{"formula": "TiPdSi2", "sg": "Pmn21", "xc": "r²SCAN-L", "theoretical band gap [eV]": 0.00}
{"formula": "SrHfAs2O8", "sg": "P-3m1", "xc": "TM", "theoretical band gap [eV]": 3.92}
{"formula": "GeHfO4", "sg": "Cmmm", "xc": "HSE06", "theoretical band gap [eV]": 3.35}
{"formula": "MoCu", "sg": "Pmmn", "case": "keeping the TaCu lattice", "xc": "r2SCAN", "average nearest-neighbor distance [Å]": 2.629, "mean distance d_avg of the 12 nearest atoms from the Mo site [Å]": 2.793}
{"formula": "TaP", "sg": "R3m", "xc": "PBEsol", "intrinsic resistivity at 300 K [uOhm cm]": 67.0, "measured": "TaP (I41md): resistivity = 77.98 μΩ cm (single crystal, in the basal plane, 300 K, dc transport in a PPMS)"}
{"formula": "ZrRu4Ga3", "sg": "P4/mmm", "xc": "LDA", "electronic density of states near the Fermi level (within about 0.2 eV) [states/eV per atom]": 0.756}
{"formula": "TiPtCuIn", "sg": "F-43m", "xc": "HSE06", "elastic stiffness c44 [GPa]": 85.20, "isotropic Poisson ratio (VRH)": 0.386}
{"formula": "Ti3In", "sg": "P4/mmm", "xc": "PBEsol+DMFT", "largest screened d-shell local moment in the paramagnetic phase [μ_B]": 0.432, "largest instantaneous d-shell magnetic moment [μ_B]": 1.704, "quasiparticle mass enhancement factor m*/mb": 1.313}
{"formula": "TaPd", "sg": "P4/mmm", "xc": "LDA", "remark": "without LO-TO splitting", "top zone-centre optical mode [1/cm]": 186}
{"formula": "RuPt", "sg": "P4/mmm", "xc": "r2SCAN", "remark": "without LO-TO splitting", "top zone-centre optical mode [1/cm]": 205}
{"formula": "BClBrI", "sg": "P21/m", "xc": "rVV10", "lowest zone-center optical phonon frequency (negative if imaginary) [1/cm]": 24.27}
{"formula": "Ti3ReAu2", "sg": "P4/mmm", "xc": "r2SCAN", "lowest zone-center optical phonon frequency (negative if imaginary) [1/cm]": 61.81}
{"formula": "SnSiO4", "sg": "P2/c", "xc": "r2SCAN", "a-axis length [Å]": 4.471, "b-axis length [Å]": 5.376, "unit cell dimension c [Å]": 4.826, "ρ [g cm⁻³]": 6.046, "average nearest-neighbor distance [Å]": 1.815, "interaxial angle β in the conventional cell [deg]": 93.40}
{"formula": "V2CoC", "sg": "R3m", "xc": "r2SCAN", "lowest zone-center optical phonon frequency (negative if imaginary) [1/cm]": 56.20}
{"formula": "NaBaAs", "sg": "P63/mmc", "xc": "sX-LDA", "remark": "doubtful: the gap is so narrow that the bands may be crossed or inverted", "theoretical band gap [eV]": 0.06}
{"formula": "Fe2CrCSn", "sg": "P4/mmm", "case": "+1.5% uniaxial strain along [001]", "xc": "r2SCAN", "remark": "without LO-TO splitting", "top zone-centre optical mode [1/cm]": 595}
{"formula": "SrCa3Ag", "sg": "Pm-3m", "xc": "r²SCAN+rVV10", "average volume per atom [Å3/atom]": 41.0}
{"formula": "CuLuSe2", "sg": "P3m1", "xc": "r2SCAN", "ρ [g cm⁻³]": 6.202, "average nearest-neighbor distance [Å]": 2.538, "a-axis length [Å]": 4.182, "unit cell dimension c [Å]": 7.008, "mean distance d_avg of the 4 nearest atoms from the Lu site [Å]": 2.650, "measured": "CuLuSe2 (trigonal, P-3): density = 7.35 g/cm³ (X-ray)"}
{"formula": "Cd2MnS3", "sg": "P63mc", "xc": "HSE06", "remark": "not the ground state", "theoretical band gap [eV]": 1.93}
{"formula": "YMn2In", "sg": "R3m", "xc": "AM05", "remark": "doubtful: a missing or small moment may come from starting with too little spin, or none", "electronic density of states near the Fermi level (within about 0.2 eV) [states/eV per atom]": 1.095, "Fermi velocity averaged over the Fermi surface [10⁵ m/s]": 1.825, "maximum atom-resolved spin moment [μ_B]": 0.000}
{"formula": "Cu4AlGaS6", "sg": "Cm", "case": "under biaxial strain of -1.2% in the (001) plane", "xc": "HSE06", "average volume per atom [Å3/atom]": 18.2}
{"formula": "CoPdNi4", "sg": "P3m1", "case": "uniaxially strained by +1.2% along [11-20]", "xc": "PET-OMat-S (machine-learned potential)", "remark": "without LO-TO splitting", "top zone-centre optical mode [1/cm]": 287}
{"formula": "SiGe9", "sg": "I-4m2", "xc": "LDA", "average volume per atom [Å3/atom]": 21.6}
{"formula": "Pd2Ag2Zn", "sg": "I4/mmm", "xc": "PBEsol", "enthalpy of formation [eV atom⁻¹]": -0.29}
{"formula": "ScHgGaAl", "sg": "Pmmm", "xc": "SevenNet-l3i5 (machine-learned potential)", "average volume per atom [Å3/atom]": 18.8}
{"formula": "Ca2AgCd", "sg": "Fm-3m", "xc": "PBEsol", "θD from elastic constants [K]": 213.6}
{"formula": "BaMgSe2", "sg": "Cmcm", "xc": "PET-OMat-S (machine-learned potential)", "enthalpy of formation [eV atom⁻¹]": -1.62}
{"formula": "Ag3NbSeTe3", "sg": "R3m", "case": "on the lattice of K3NbSeTe3", "xc": "HLE17", "theoretical minimum vertical band gap [eV]": 1.294}
{"formula": "LaNiRuSi2", "sg": "I-4m2", "xc": "MACE-MPA-0 (machine-learned potential)", "elastic stiffness c44 [GPa]": 75.52, "isotropic Poisson ratio (VRH)": 0.279, "polycrystalline longitudinal elastic wave velocity vl [km/s]": 5.330, "speed of sound (shear waves, polycrystal) [km/s]": 2.951, "θD from elastic constants [K]": 379.6}
{"formula": "In3Al2P4Sb", "sg": "R3m", "xc": "r2SCAN", "enthalpy of formation [eV atom⁻¹]": -0.39}
{"formula": "rhombohedral aluminium carbide", "case": "applied [0001]–[11-20] shear of +3.6%", "xc": "PBEsol0", "theoretical band gap [eV]": 2.77, "measured": "unstrained Al4C3 (R-3m): band gap = 2.0 eV (approximate value)"}
{"formula": "BaZn4La", "sg": "F-43m", "xc": "HSE06", "enthalpy of formation [eV atom⁻¹]": -0.18}